Calculated properties

| Crystal | Space group | Case | Functional | Remark | Result | experimental value |
|---|---|---|---|---|---|---|
| hcp Ag | - | uniaxially strained by +3% along [1-100], zero transverse strain | GGA-PBEsol | - | calculated Eg 0.00 eV | unstrained Ag (phase not stated): band gap = 0 eV (a metal, no gap) |
| cubic Ni2AuSi | Fm-3m, cubic | - | DFT-LDA | doubtful: it includes the strain energy of another functional's geometry | formation energy -0.15 eV atom⁻¹ | - |
| KLaS2 | R-3m | at 1.5 GPa | PET-OMat-S (machine-learned potential) | - | volume 28.3 Å3/atom | KLaS2 (R-3m) at ambient pressure: volume = 28.79 Å³/atom (300 K, diffraction) |
| tetragonal Zn2MgO3 | I-4m2, tetragonal | uniaxially strained by +4.5% along [001], zero transverse strain | B3LYP | - | calculated Eg^dir 3.411 eV | Zn2MgO3 (alloy, P63mc): band gap = 3.99 eV (film, optical transmission) |
| loellingite FeAs2 | - | P = 10 GPa | rev-vdW-DF2 | - | calculated Eg^dir 0.542 eV | - |
| D022 Al3Nb | - | - | GGA-PBEsol | - | incompressibility 133 GPa | - |
| rhombohedral NbZrC | R3m, rhombohedral | - | r²SCAN | - | calculated Eg 0.00 eV | - |
| cubic ordered Hf0.25Zr0.75C | Pm-3m, cubic | - | GGA-PBE | - | calculated Eg 0.00 eV | - |